Computed values

Crystal & Symmetry & Case & Functional & Remark & Result & experiment \\
\hline
ordered PbZr0.5Hf0.5O3 & No. 8 & - & HSE06 & - & calculated band gap 4.13 eV & - \\
LaBa2SbO6 & No. 148 & -1% (0001) biaxial strain & PBE & - & hole mass (harmonic mean over directions) 8.035 m_e; energy relative to the unstrained cell 1.966 meV/atom; mean in-plane stress, positive in tension -1.909 GPa & - \\
RuHfSr3O7 & No. 107 & - & PBE & - & spin polarisation near the Fermi level -46.99 %; largest spin moment on one atom 1.470 μB & - \\
AlWTi & No. 42 & uniaxial strain ε = -1.6% along [010] & PW91 & - & volume 16.1 Å³ per atom & - \\
ordered Sc0.4In0.2Al0.4N & No. 71 & +3% [100] uniaxial strain, lateral dimensions fixed & PBEsol & - & mean electron effective mass 0.67 electron masses & - \\
tetradymite-type Sb2SeTe2 & - & uniaxial strain ε = +2.25% along [11-20] & PBE+D3(BJ) & - & volume 29.9 Å³ per atom & unstrained Sb2SeTe2 (R-3m): volume = 30.32 Å³/atom (302 K, diffraction) \\
LaTaO4 & P2/c & +0.5% uniaxial strain along [001] & r2SCAN & - & mean electron effective mass 1.64 electron masses & - \\
ordered MoS0.25Se1.75 & No. 6 & uniaxial strain ε = +2.4% along [100] & PBE+D3(BJ) & - & lattice constant a 5.778 Å; lattice constant b 3.244 Å; lattice constant c 12.60 Å; density 6.813 g/cm³; mean distance to the nearest neighbour 2.497 Å; shortest distance from Se to its first shell of neighbours 2.521 Å & - \\
Fe6CoPt & P4/mmm & +1% biaxial strain in the (001) plane & PBEsol & - & lattice constant a 4.083 Å; lattice constant c 5.688 Å; density 10.32 g/cm³; mean distance to the nearest neighbour 2.467 Å; shortest distance from Co to its first shell of neighbours 2.446 Å; longest distance from Co to its first shell of neighbours 2.446 Å & - \\
NbHf2TiO8 & No. 35 & - & PBEsol & - & density of states within about 0.4 eV of the Fermi level 0.402 states/eV per atom; spin polarisation near the Fermi level 48.09 %; largest spin moment on one atom 0.446 μB & - \\
GaScMgO4 & No. 160 & -1.5% (0001) biaxial strain & PBEsol & doubtful & hole mass (harmonic mean over directions) 1.512 m_e & - \\
Sn2K2O3 & No. 199 & +1.6% (111) biaxial strain & PET-MAD-S 1.6 (machine-learned potential) & - & energy relative to the unstrained cell 1.915 meV/atom; mean in-plane stress, positive in tension 0.878 GPa & - \\
NiAs-type MnSe & P63/mmc & -2% biaxial strain in the (0001) plane & LDA & without LO-TO splitting & highest zone-center phonon frequency 211 cm⁻¹ & - \\
In3PSb2 & No. 139 & external pressure of 3 GPa & PBE & - & volume 25.3 Å³ per atom & - \\
VTaO4 & I-4m2 & -2% biaxial strain in the (110) plane & PBEsol & - & density of states within about 0.2 eV of the Fermi level 0.539 states/eV per atom; spin polarisation near the Fermi level 91.37 %; largest spin moment on one atom 1.737 μB; energy relative to the unstrained cell 5.953 meV/atom; mean in-plane stress, positive in tension -3.390 GPa & - \\
ordered Sn0.125Si0.875C & No. 8 & - & r2SCAN & - & lattice constant a 21.28 Å; lattice constant b 3.136 Å; lattice constant c 5.441 Å; density 3.892 g/cm³; mean distance to the nearest neighbour 1.892 Å; β of the conventional cell 104.8 ° & - \\